DFT results

GGA-PBEsol predicts that ScNi6AsP3 in P-6m2 (remark: doubtful: it includes the strain energy of another functional's geometry) has a formation energy per atom of -0.68 eV/atom.
MACE-MPA-0 (machine-learned potential) predicts that Cs2O6IBr in Cm has a formation energy per atom of -1.01 eV/atom.
GGA-PBEsol gives Co7 Rh3 in P3m1 (-1% biaxial strain in the (0001) plane) a strain component in the direction normal to (0001) of 0.613 %.
GGA-PBE predicts that Ru2CoNiSi8 in P2/m (at 1.5 GPa) has a near-Fermi-level density of states (DOS, window half-width ≈ 0.4 eV) of 0.381 states/eV per atom.
PBE+U predicts that Be4 Co4 Eu1 in P4_2/nmc has a largest single-site spin moment (m_max) of 6.650 μB.
PBE+U predicts that Bi1 F12 Mn3 in Im-3m has a length of lattice vector a of 8.159 Å.
RPBE gives Co2 Ni2 Pt1 Si3 in Pm a magnetization M of 0.19 μB/atom.
DFT-LDA gives Al2 In4 N3 P3 in Cm a formation energy per atom of -0.32 eV/atom.
BLYP gives Ca2 Hf1 O6 Sn1 in Amm2 a computed direct gap Eg,dir of 2.475 eV.
GGA-PBE predicts that hexagonal NiS (-1% uniaxial strain along [1-100]) (remark: doubtful) has a mean carrier speed at the Fermi energy of 3.472 10⁵ m/s.
PBE+D3 gives Ca2ZnGe in Fmmm an average volume per atom of 23.0 A^3/atom.
SevenNet-0 (machine-learned potential) gives Cr1 N1 O4 in Cmcm (remark: doubtful: it relaxed to a cell whose proportions differ from the given one's by over 8%) an average volume per atom of 12.1 A^3/atom.
MACE-MPA-0 (machine-learned potential) predicts that Ge1 Hf1 O4 in I-4m2 has a Voigt–Reuss–Hill shear modulus of 62.73 GPa, an E_Hill of 167.3 GPa, an elastic constant C11 of 279.1 GPa, an elastic constant C12 of 93.26 GPa, an elastic constant C13 of 128.4 GPa and an elastic constant C33 of 254.1 GPa.
TPSS predicts that TiMo3S8 in P-6m2 has a near-Fermi-level density of states (DOS, window half-width ≈ 0.4 eV) of 0.127 states/eV per atom.
GGA-PBE predicts that Si1 Sn1 in P3m1 (-1.5% biaxial strain in the (0001) plane) has a length of lattice vector a of 4.221 Å, a lattice constant c of 14.09 Å, a ρ of 4.484 g/cm³, an avg. NN distance rNN of 2.537 Å, a shortest bond length from Sn to its first coordination sphere of 2.599 Å and a longest center-to-vertex distance in the Sn coordination polyhedron of 2.873 Å.
PET-OMat-S (machine-learned potential) gives Li2TaNbS6 in R3 (-2% biaxial strain in the (0001) plane) an average volume per atom of 19.2 A^3/atom.
MACE-MPA-0 (machine-learned potential) gives Ge3 Si5 Ti8 in C2/m (-3% biaxial strain in the (100) plane) an average volume per atom of 15.0 A^3/atom.
r²SCAN+rVV10 gives Mo4S3Se4Te in Cm (remark: doubtful: it includes the strain energy of another functional's geometry) a formation energy per atom of -0.79 eV/atom.
GGA-PBE gives In3Ga2P4As in R3m (+1.5% uniaxial strain along [0001], other dimensions held) an E_strained − E_unstrained of 2.063 meV atom⁻¹ and a uniaxial stress (tension positive) of 1.841 GPa.
GFN1-xTB (tight binding) predicts that TiSi7C8 in P3m1 (-3% biaxial strain in the (0001) plane) has an E_strained − E_unstrained of 30.87 meV atom⁻¹ and a ⟨σ∥⟩ (tension positive) of -15.19 GPa.
PET-MAD-S 1.6 (machine-learned potential) predicts that PtPdSi2 in Pmn21 (-3% uniaxial strain along [100]) has an E_strained − E_unstrained of 4.988 meV atom⁻¹ and a uniaxial stress (tension positive) of -3.498 GPa.
GFN1-xTB (tight binding) gives WZ AlAs an average volume per atom of 21.7 A^3/atom. In the lab, AlAs (F-43m) shows a volume of 22.67 Å³/atom (diffraction).
LAK predicts that Mg2CdPb in F-43m (on the lattice of Li2CdPb) has a near-Fermi-level density of states (DOS, window half-width ≈ 0.2 eV) of 0.331 states/eV per atom.
GGA-PBE gives CsCaBr3 in P63/mmc an average volume per atom of 40.2 A^3/atom.
GGA-PBE gives Hf3S4Se2 in Cm (remark: doubtful: it includes the strain energy of another functional's geometry) a formation energy per atom of -1.56 eV/atom.
PBE0 gives Al5 In1 N6 in R32 a computed direct gap Eg,dir of 4.062 eV.
GGA-PBEsol predicts that Al1 As1 P1 Sb1 in Cc has a ⟨dNN⟩ (Sb site, 4-fold coordination) of 2.718 Å.
DFT-LDA gives brannerite-type ZnV2O6 in C2/m (-1.2% uniaxial strain along [010]) an average volume per atom of 10.4 A^3/atom. When unstrained ZnV2O6 (C2) is measured, the volume is 11.07 Å³/atom (diffraction).
r2SCAN meta-GGA gives cubic perovskite PbVO3 (spins ferromagnetic) a computed Eg of 0.00 eV.
MACE-MPA-0 (machine-learned potential) gives Al1 Co2 Pb2 in P-3m1 (remark: doubtful: it relaxed to a cell whose proportions differ from the given one's by over 8%) an average volume per atom of 20.8 A^3/atom.
PET-MAD-S 1.6+D3(BJ) (machine-learned potential) gives O8 Ti1 Zr3 in I4/mmm (at 2 GPa) an average volume per atom of 10.4 A^3/atom.
MACE-MPA-0 (machine-learned potential) predicts that Co1 O4 Y2 in I4/mmm (remark: without LO-TO splitting) has a highest phonon wavenumber at q = 0 (without LO–TO splitting) of 686 cm^-1.